DFT results

rock-salt europium sulfide [Fm3̄m] was studied in LDA, where its longitudinal speed of sound equals 4.43 km/s, its transverse speed of sound equals 2.68 km/s and its Debye temperature equals 303 K. Measurements on it find a Debye temperature of 276 K (NaCl type, from elastic constants).

bcc tungsten was studied in SCAN, where its longitudinal speed of sound equals 5.26 km/s, its transverse speed of sound equals 2.84 km/s and its Debye temperature equals 377 K. Experiment gives it a longitudinal speed of sound of 5.41 km/s (bulk (plate) velocity, drawn), a transverse speed of sound of 2879 m/s, or 2.879 km/s (bcc, polycrystal) and a Debye temperature of 383 K (A2).

Within BEEF-vdW, AlB2-type manganese diboride is found to have a longitudinal speed of sound of 9.06 km/s, a transverse speed of sound of 5.53 km/s and a Debye temperature of 909 K. In experiments on it, the Debye temperature is 632 K (calorimetric, low-temperature specific heat).

Within PBE+D3, fcc palladium is found to have a longitudinal speed of sound of 4.67 km/s, a transverse speed of sound of 2.06 km/s and a Debye temperature of 279 K. When Pd (Fm-3m) is measured, the longitudinal speed of sound is 4540 m/s (fcc, 293 K), the transverse speed of sound is 1900 m/s, or 1.9 km/s (fcc) and the Debye temperature is 271 K (calorimetric, limit T to 0 K).

marcasite-type FeSe2 [Pnnm] was studied in rev-vdW-DF2, where its longitudinal speed of sound equals 5.93 km/s, its transverse speed of sound equals 3.64 km/s and its Debye temperature equals 468 K. In the lab, it shows a Debye temperature of 366 K (calorimetric).

Heusler Pd₂HfAl was studied in rVV10, where its longitudinal speed of sound equals 4.22 km/s, its transverse speed of sound equals 1.45 km/s and its Debye temperature equals 190 K. In experiments on it, the Debye temperature is 177 K (cubic Heusler, calorimetric, heat capacity).

Eu [Im-3m] was studied in LAK, where its longitudinal speed of sound equals 2.42 km/s, its transverse speed of sound equals 1.38 km/s and its Debye temperature equals 122 K. Experimentally, Eu (phase not stated) has a Debye temperature of 118 K (from elastic constants, value at 0 K).

Within revTPSS, chalcopyrite cadmium germanium arsenide is found to have a longitudinal speed of sound of 4.07 km/s, a transverse speed of sound of 2.20 km/s and a Debye temperature of 247 K. Experimentally, it has a longitudinal speed of sound of 3.78 km/s and a Debye temperature of 241 K (chalcopyrite, calorimetric, 0 K value, low-temperature specific heat).

RuIn₃ intermetallic [P4₂/mnm] was studied in BEEF-vdW, where its longitudinal speed of sound equals 4.17 km/s, its transverse speed of sound equals 2.41 km/s and its Debye temperature equals 276 K. In the lab, it shows a Debye temperature of 258 K (single crystal, calorimetric, specific heat).

tetragonal TiRh was studied in r2SCAN, where its longitudinal speed of sound equals 5.67 km/s.

α-CsCl [Pm-3m] was studied in revPBE+D3, where its longitudinal speed of sound equals 2.55 km/s, its transverse speed of sound equals 1.47 km/s and its Debye temperature equals 144 K. When it is measured, the longitudinal speed of sound is 2.82 km/s (CsCl type, 286 K, Hill average from single-crystal constants, ultrasonic pulse), the transverse speed of sound is 1.576 km/s (CsCl type, 293 K, Hill average from single-crystal constants, ultrasonic pulse) and the Debye temperature is 159 K (from elastic constants).

blue bronze K₃Mo₁₀O₃₀ was studied in r²SCAN+D4, where its longitudinal speed of sound equals 4.96 km/s, its transverse speed of sound equals 2.97 km/s and its Debye temperature equals 371 K. Measurements on K0.30MoO3 (alloy, C2/m) find a Debye temperature of 320 K (calorimetric, low-temperature specific heat).

Within PBE+D3, type-I clathrate Ba₄Au₃Ge₂₀ is found to have a longitudinal speed of sound of 3.76 km/s, a transverse speed of sound of 1.92 km/s and a Debye temperature of 222 K. Measurements on it find a Debye temperature of 249 K (type-I clathrate, calorimetric, heat capacity).

Within r²SCAN+rVV10, orthorhombic Sb2Se3 [Pnma] is found to have a longitudinal speed of sound of 2.81 km/s, a transverse speed of sound of 1.57 km/s and a Debye temperature of 166 K. Measurements on it find a Debye temperature of 240 K (orthorhombic).

Within PBE+D3, rock-salt silver chloride [Fm3̄m] is found to have a longitudinal speed of sound of 3.27 km/s, a transverse speed of sound of 1.17 km/s and a Debye temperature of 140 K. Measurements on it find a longitudinal speed of sound of 3.132 km/s (rock salt, 293 K, Hill average of single-crystal constants, ultrasonic pulse), a transverse speed of sound of 1.194 km/s (rock salt, 293 K, Hill average of single-crystal constants, ultrasonic pulse) and a Debye temperature of 161 K (single crystal, from elastic constants).

Within revTPSS, fcc strontium is found to have a longitudinal speed of sound of 2.71 km/s, a transverse speed of sound of 1.54 km/s and a Debye temperature of 128 K. Experimentally, it has a longitudinal speed of sound of 2.7 km/s, a transverse speed of sound of 1520 m/s and a Debye temperature of 147 K (fcc).

AlB2-type tantalum diboride [P6/mmm] was studied in r2SCAN, where its longitudinal speed of sound equals 6.93 km/s, its transverse speed of sound equals 4.09 km/s and its Debye temperature equals 643 K. Experimentally, it has a Debye temperature of 452 K (calorimetric, low-temperature heat capacity).

BaFe2Se3 [Pnma] was studied in MS2, where its longitudinal speed of sound equals 3.26 km/s, its transverse speed of sound equals 1.82 km/s and its Debye temperature equals 204 K. Experiment gives BaFe2Se3 (Pnma) a Debye temperature of 183 K (polycrystal, calorimetric, T^3 term of a T^3 + T^5 fit to low-temperature heat capacity).

Within revPBE+D3, alpha-bismuth is found to have a longitudinal speed of sound of 2.64 km/s, a transverse speed of sound of 1.45 km/s and a Debye temperature of 142 K. Experiment gives Bi (R-3m) a longitudinal speed of sound of 2.29 km/s (298 K), a transverse speed of sound of 1140 m/s, or 1.14 km/s (α-As type) and a Debye temperature of 119 K (rhombohedral).

Within vdW-DF2, cubic barium stannate is found to have a longitudinal speed of sound of 5.87 km/s, a transverse speed of sound of 3.53 km/s and a Debye temperature of 467 K. Measurements on it find a longitudinal speed of sound of 6373 m/s (cubic, ceramic, about 95% dense, ultrasonic pulse-echo), a transverse speed of sound of 3.81 km/s (at 95% of the theoretical density, at room temperature, by ultrasonic pulse-echo, on a sintered polycrystal) and a Debye temperature of 522 K (cubic, ceramic, from elastic constants).

monoclinic copper germanium sulfide was studied in MS2, where its longitudinal speed of sound equals 5.31 km/s, its transverse speed of sound equals 2.77 km/s and its Debye temperature equals 347 K. Experimentally, it has a longitudinal speed of sound of 5.66 km/s (298 K, ultrasonic) and a Debye temperature of 254 K (300 K).

Nb₂CAs MAX phase [P6₃/mmc] was studied in OFR2, where its longitudinal speed of sound equals 7.00 km/s, its transverse speed of sound equals 4.02 km/s and its Debye temperature equals 544 K. Experimentally, Nb2CAs (P63/mmc) has a Debye temperature of 520 K (211 MAX phase, calorimetric).

europium oxysulfate [C2/c] was studied in revPBE+D3, where its longitudinal speed of sound equals 4.99 km/s, its transverse speed of sound equals 2.54 km/s and its Debye temperature equals 363 K. When Eu2O2(SO4) (C2/c) is measured, the Debye temperature is 360 K (powder, calorimetric, common value for Y, La and Eu compounds, +/-50 K, heat-pulse calorimetry).

Within optB88-vdW, LuNi2B2C [I4/mmm] is found to have a longitudinal speed of sound of 5.82 km/s, a transverse speed of sound of 2.95 km/s and a Debye temperature of 442 K. Measurements on it find a Debye temperature of 360 K (calorimetric, specific heat).

Within r²SCAN+D3, cubic strontium fluoride [Fm3̄m] is found to have a longitudinal speed of sound of 5.35 km/s, a transverse speed of sound of 2.88 km/s and a Debye temperature of 380 K. In experiments on it, the longitudinal speed of sound is 5.228 km/s (260 K, Hill average of single-crystal elastic constants), the transverse speed of sound is 2.92 km/s (fluorite) and the Debye temperature is 382 K (fluorite, low-temperature limit).

AlB2-type chromium diboride was studied in BLYP, where its longitudinal speed of sound equals 9.31 km/s, its transverse speed of sound equals 5.64 km/s and its Debye temperature equals 917 K. In experiments on CrB2 (P6/mmm), the Debye temperature is 726 K.

shandite-type Co₃Sn₂S₂ was studied in vdW-DF-cx, where its longitudinal speed of sound equals 5.25 km/s, its transverse speed of sound equals 2.96 km/s and its Debye temperature equals 395 K.

roquesite (copper indium sulfide) was studied in vdW-DF2, where its longitudinal speed of sound equals 4.36 km/s, its transverse speed of sound equals 2.28 km/s and its Debye temperature equals 260 K. When it is measured, the Debye temperature is 264 K (chalcopyrite).

vanadium aluminum carbide MAX phase [P6₃/mmc] was studied in PBEsol, where its longitudinal speed of sound equals 8.63 km/s, its transverse speed of sound equals 5.32 km/s and its Debye temperature equals 769 K. In the lab, V2AlC (P63/mmc) shows a longitudinal speed of sound of 7.989 km/s (polycrystal, ultrasonic speeds of sound), a transverse speed of sound of 4913 m/s, or 4.913 km/s (211 MAX phase) and a Debye temperature of 696 K (211 MAX phase, from elastic constants).

Within vdW-DF3-opt2, AlB2-type MgB2 [P6/mmm] is found to have a longitudinal speed of sound of 10.8 km/s, a transverse speed of sound of 6.71 km/s and a Debye temperature of 1013 K. Experiment gives it a Debye temperature of 900 K (calorimetric, specific heat).

Within LDA, CuFeS2 [I-42d] is found to have a longitudinal speed of sound of 4.62 km/s, a transverse speed of sound of 2.07 km/s and a Debye temperature of 275 K. As measured, it has a longitudinal speed of sound of 4.72 km/s (tetragonal chalcopyrite, ceramic, 300 K, ultrasonic 5 MHz transducer), a transverse speed of sound of 2.536 km/s (tetragonal chalcopyrite, ceramic, 300 K, ultrasonic 5 MHz transducer) and a Debye temperature of 294 K (chalcopyrite).

nickel oxide [Fm3̄m] was studied in revPBE, where its longitudinal speed of sound equals 6.47 km/s, its transverse speed of sound equals 3.31 km/s and its Debye temperature equals 520 K. As measured, it has a longitudinal speed of sound of 6.6 km/s (293 K), a transverse speed of sound of 3.65 km/s (298 K) and a Debye temperature of 595 K (NaCl-type, T -> 0 K).